formula; symmetry; case; method; result; experimental value
MoW3Se5Te3; P3m1; -; rev-vdW-DF2; "cell length a 3.386 angstrom; lattice parameter c 26.95 angstrom"; -
VMoW2S8; Pmm2; -; PBE+D3(BJ); "cell length a 3.151 angstrom; b 11.90 angstrom; lattice parameter c 5.461 angstrom"; -
silicon carbide; Cm; Al substituting for Si (site 6 of 6), 1 in 12; PBEsol; "cell length a 16.12 angstrom; b 3.084 angstrom; lattice parameter c 5.488 angstrom; doped-site bond distance d_avg, averaged over the 3 nearest neighbours 1.952 angstrom; volume change per atom 1.023 %"; -
AlInN2; P3m1; Cd substituting for In, under +1.5% of biaxial strain in the (0001) plane (on the ordered crystal's own axes), 1 in 9; PBE; "cell length a 3.386 angstrom; lattice parameter c 5.482 angstrom; doped-site bond distance d_avg, averaged over the 4 nearest neighbours 2.218 angstrom; volume change per atom 0.511 %"; -
polar orthorhombic zirconium oxide; -; -; PBEsol; "cell length a 5.258 angstrom; b 5.054 angstrom; lattice parameter c 5.074 angstrom"; a = 5.26, b = 5.068, c = 5.077 Å (diffraction, on the paper's own axes)
gallium(III) arsenide; -; Be substituting for Ga, 1 in 27; PBE; "cell length a 5.744 angstrom; doped-site bond distance d_avg, averaged over the 4 nearest neighbours 2.314 angstrom; volume change per atom -1.179 %"; -
GeSi7; Pm; P substituting for Ge, 1 in 4; r2SCAN; "cell length a 6.328 angstrom; b 3.839 angstrom; lattice parameter c 6.655 angstrom; doped-site bond distance d_avg, averaged over the 4 nearest neighbours 2.339 angstrom; volume change per atom -0.890 %"; -
InSc3N4; P4/mmm; -; PBEsol; "cell length a 3.185 angstrom; lattice parameter c 9.076 angstrom; theoretical density 5.513 g cm⁻³; mean nearest-neighbor separation 2.222 angstrom; shortest interatomic distance 2.190 angstrom"; -
SnPbLa6; P4/mmm; Ca substituting for La (next to 8 La, 2 Pb and 2 Sn), 8.33% Ca; PBE; "cell length a 5.073 angstrom; lattice parameter c 10.15 angstrom; doped-site bond distance d_avg, averaged over the 12 nearest neighbours 3.593 angstrom; volume change per atom -0.121 %"; -
ReSnS4; P-6m2; -; PBE+D3(BJ); "cell length a 3.414 angstrom; lattice parameter c 11.66 angstrom"; -
CoFeMn; Fmm2; -; PBEsol; "cell length a 2.731 angstrom; b 3.951 angstrom; lattice parameter c 11.93 angstrom; theoretical density 8.755 g cm⁻³; mean nearest-neighbor separation 2.402 angstrom; shortest interatomic distance 2.402 angstrom"; -
nickel subsulphide; R32; under -3% of biaxial strain in the (0001) plane; PBE; "cell length a 5.551 angstrom; lattice parameter c 7.313 angstrom"; unstrained Ni3S2 (heazelwoodite, rhombohedral, R32): a = 5.746, c = 7.134 Å
Ni16Mn6P7; Fm-3m; S substituting for P (site 1 of 2), 1 in 7; PBEsol; "cell length a 10.84 angstrom; doped-site bond distance d_avg, averaged over the 8 nearest neighbours 2.184 angstrom; volume change per atom -0.095 %"; -
SnGeBi4Te8; Cm; -; PBE+D3(BJ); "cell length a 27.64 angstrom; b 4.355 angstrom; lattice parameter c 7.547 angstrom; theoretical density 7.519 g cm⁻³; mean nearest-neighbor separation 3.028 angstrom; lattice parameter β (conventional cell) 95.24 degrees"; -
Cd7S5Te2; R3m; -; LDA; "cell length a 4.193 angstrom; lattice parameter c 72.32 angstrom"; -
CuLaSi; P6_3/mmc; Ge substituting for Si, 1 in 8; PBEsol; "cell length a 4.209 angstrom; lattice parameter c 8.129 angstrom; doped-site bond distance d_avg, averaged over the 3 nearest neighbours 2.475 angstrom; volume change per atom 0.312 %"; -
Al5Ni2; P6_3/mmc; -; r2SCAN; "cell length a 7.772 angstrom; lattice parameter c 7.403 angstrom"; -
MoGeSi; I4mm; Ga substituting for Ge, 1 in 9; PBEsol; "cell length a 3.241 angstrom; lattice parameter c 8.046 angstrom; doped-site bond distance d_avg, averaged over the 10 nearest neighbours 2.672 angstrom; volume change per atom 0.104 %"; -
Ru2FeSn; Fm-3m; -; PBEsol; cell length a 6.149 angstrom; a = 6.202 Å (diffraction)
Ga3AlP4; Pmm2; Sn substituting for Ga (site 2 of 2), 1 in 12; PBEsol; "cell length a 3.865 angstrom; b 7.734 angstrom; lattice parameter c 5.471 angstrom; doped-site bond distance d_avg, averaged over the 4 nearest neighbours 2.512 angstrom; volume change per atom 1.301 %"; -
YCoGa5; P4/mmm; Ni substituting for Co, 1 in 4; PBE; "cell length a 4.241 angstrom; lattice parameter c 6.836 angstrom; doped-site bond distance d_avg, averaged over the 8 nearest neighbours 2.504 angstrom; volume change per atom 0.491 %"; -
Ge3Si5; R3m; As substituting for Si (site 1 of 5), 1 in 20; PBEsol; "cell length a 3.918 angstrom; doped-site bond distance d_avg, averaged over the 4 nearest neighbours 2.452 angstrom; volume change per atom 0.196 %"; -
In3PAs2; P3m1; -; PBE; "cell length a 4.321 angstrom; lattice parameter c 10.59 angstrom; theoretical density 5.091 g cm⁻³; mean nearest-neighbor separation 2.629 angstrom; shortest interatomic distance 2.586 angstrom"; -
LiC; Immm; under -1% of biaxial strain in the (001) plane; PBE; "cell length a 3.592 angstrom; b 4.782 angstrom; lattice parameter c 5.387 angstrom"; LiC (Immm): a = 3.656, b = 4.834, c = 5.442 Å (single crystal, powder X-ray diffraction, on the paper's own axes)